First-principles data

trigonal RbAgBr₂ (P3̄m1, trigonal) / DFT-PBEsol (remark: without LO-TO splitting) / highest Γ-point phonon frequency 122 1/cm
orthorhombic MgZn₂S₂Te (Imm2, orthorhombic) / MACE-MPA-0 (machine-learned potential) / G_Hill 19.03 GPa / Young's modulus (Voigt–Reuss–Hill average) 50.73 GPa / Hill-averaged Poisson ratio 0.333 / polycrystalline P-wave velocity 4.388 km/s / isotropic aggregate V_S 2.195 km/s / Debye temperature from elastic wave velocities 253.1 K
α-SnO (P4/nmm), +1.5% biaxial strain in the (001) plane, other dimensions held / DFT (LDA) / lowest zone-center optical phonon frequency (negative if imaginary) 109.9 1/cm
cubic LaIn₃ (Pm3̄m, cubic) / DFT-PBEsol / electronic DOS in a window of about ±0.2 eV centered on the Fermi energy 0.525 states/eV per atom / G_Hill 33.03 GPa / Young's modulus (Voigt–Reuss–Hill average) 83.47 GPa / C11 97.82 GPa / C12 39.39 GPa / C44 35.85 GPa
InGaBi2 (P-4m2) / DFT (LDA) / lowest zone-center optical phonon frequency (negative if imaginary) 23.76 1/cm
rhombohedral GaP (R3̄m, rhombohedral), (112̄0) biaxial strain, ε = +1% / GFN1-xTB (tight binding) / energy difference ΔE with respect to the unstrained lattice 1.950 meV atom⁻¹ / mean in-plane normal stress in the tension-positive convention 1.309 GPa
rhombohedral ScInO₃ (R3c, rhombohedral), under 12 GPa / DFT-PBEsol / relative volume change -5.987 %
rhombohedral RbLaAsCl (R3m, rhombohedral), (0001) biaxial strain, ε = -1% / DFT-PBEsol / length of lattice vector a 4.387 Å / unit cell dimension c 23.33 Å / density ρ 4.288 g cm⁻³ / mean nearest-neighbour distance 3.076 Å / minimum first-shell distance around As 2.880 Å / d_max from As to its first coordination shell 2.880 Å
monoclinic Mg₄SnZnO₆ (P2/m, monoclinic), under 2 GPa / PBEsol+D3(BJ) / electron effective mass 0.55 m0
monoclinic CaLa₂TiO₆ (P2₁/c, monoclinic) / MACE-MPA-0 (machine-learned potential) / formation enthalpy -3.46 eV/atom
monoclinic AuTaO₄ (P2/c, monoclinic) / DFT-PBE / average distance from the Au site to its 6 nearest neighbors 2.243 Å
orthorhombic Ti₂GaAl (Pmm2, orthorhombic), +1.5% [100] uniaxial strain / PET-OMat-S (machine-learned potential) / atomic volume 16.1 Å³ per atom
monoclinic Cs₂BiVO₄ (C2, monoclinic) / DFT-PBE / net magnetization 0.25 μ_B/atom
LiInTe2 (P3m1), +2.25% biaxial strain in the (0001) plane / LAK / atomic volume 35.9 Å³ per atom
orthorhombic Cs₂AuInI₆ (Pmn2₁, orthorhombic) / MACE-MPA-0 (machine-learned potential) / lowest zone-center optical phonon frequency (negative if imaginary) -37.61 1/cm
monoclinic ScYTa₂O₈ (C2, monoclinic) / MACE-MPA-0 (machine-learned potential) (remark: without LO-TO splitting) / highest Γ-point phonon frequency 784 1/cm
Ag2InSn (P3m1), +1.6% biaxial strain in the (0001) plane / DFT (r2SCAN) (remark: doubtful) / electronic DOS in a window of about ±0.2 eV centered on the Fermi energy 0.351 states/eV per atom
orthorhombic ScInN₂ (Pmn2₁, orthorhombic), +2.4% [001] uniaxial strain / r2SCAN+D3(BJ) / lowest zone-center optical phonon frequency (negative if imaginary) 94.92 1/cm / one-third of the trace of the high-frequency dielectric tensor 6.357 / orientationally averaged refractive index in the long-wavelength limit 2.521
Sb2Sr2CaFe2O8 (I4/mmm) / PBE+D3(BJ) / atomic volume 13.8 Å³ per atom
trigonal Se (P3₁21, trigonal), under 1.5 GPa / PBE+D3(BJ) / computed minimum direct band gap 0.306 eV [experiment: Se (P3221) at ambient pressure: smallest direct gap = 1.95 eV (at an unstated temperature)]
Pb5Sn5S6Te4 (Cm), +2.4% biaxial strain in the (100) plane, other dimensions held / DFT-PBEsol / energy difference ΔE with respect to the unstrained lattice 10.01 meV atom⁻¹ / mean in-plane normal stress in the tension-positive convention 2.252 GPa
kesterite-type Cu₂ZnSnS₄ / DFT-PBEsol / atomic volume 19.4 Å³ per atom [experiment: volume = 20.02 Å³/atom (293 K, diffraction)]
orthorhombic RbYCdN₂ (Ima2, orthorhombic) / revTPSS / m_h* (harmonic average over directions) 1.743 m0
tetragonal SnSiGe₂ (I4̄2d, tetragonal) / HSE06@PBE / computed bandgap 0.92 eV
orthorhombic TaV₂NbSi₄ (Pmmm, orthorhombic) / DFT-PBEsol / formation enthalpy -0.34 eV/atom
tetragonal Al₂Au (I4/mcm, tetragonal), (110) biaxial strain, ε = +1.5% / DFT-PBEsol / atomic volume 17.3 Å³ per atom [experiment: unstrained Al2Au (Fm-3m): volume = 18.00 Å³/atom (diffraction)]
Al2O3 (R3m), +0.8% uniaxial strain along [0001] / GW (G0W0@PBE) / computed bandgap 6.34 eV [experiment: unstrained Al2O3 (hR10, R-3c): band gap = 8.7 eV (ceramic, >99% purity)]
Sn₂Si₄As₃P₃, two-dimensional (2D) nanosheet / DFT (r2SCAN) / IP 5.77 eV
antiperovskite Sc₃SnC / PET-MAD-S 1.6 (machine-learned potential) / formation enthalpy -0.92 eV/atom
Sr3MgPtO6 (R-3c), -1.6% uniaxial strain along [1-100] / DFT-PBE (remark: doubtful) / m_h* (harmonic average over directions) 1.837 m0
monoclinic Ga₃AlO₆ (Cm, monoclinic), shear strain of +1.5% between the [100] and [010] directions / PET-OMAD-S (machine-learned potential) / energy difference ΔE with respect to the unstrained lattice 0.725 meV atom⁻¹ / shear stress 1.506 GPa
rock-salt CaS (Fm3̄m, cubic) / GW (G0W0@PBE) / computed bandgap 4.29 eV [experiment: band gap = 4.41 eV]